DFT results

crystal & symmetry & theory & ion-clamped dielectric constant (r²SCAN) & experimental value \\
\hline
zircon-type ZrSiO4 & - & r2SCAN & 3.87 & electronic permittivity 3.84 (zircon, above 10^12 Hz) \\
BaCa(CO3)2 & P63/m & r2SCAN & 2.62 & - \\
Rb2MgSiS4 & No. 5 & r2SCAN & 3.29 & - \\
Ca2BrCl3 & P42nm & r2SCAN & 3.03 & - \\
CsAu3Se2 & No. 164 & r2SCAN & 5.61 & - \\
NaBaAs & P63mc & r2SCAN & 8.07 & - \\
matlockite-type BaClF & No. 129 & r2SCAN & 2.81 & - \\
TlLuTe2 & No. 166 & r2SCAN & 9.05 & - \\
YI3 & P63/mmc & r2SCAN & 3.78 & - \\
orthorhombic GeS & Pnma & r2SCAN & 10.64 & electronic permittivity 14.8 (along c) \\
CaBeF4 & No. 88 & r2SCAN & 2.14 & - \\
KNa2PO4 & No. 121 & r2SCAN & 2.30 & - \\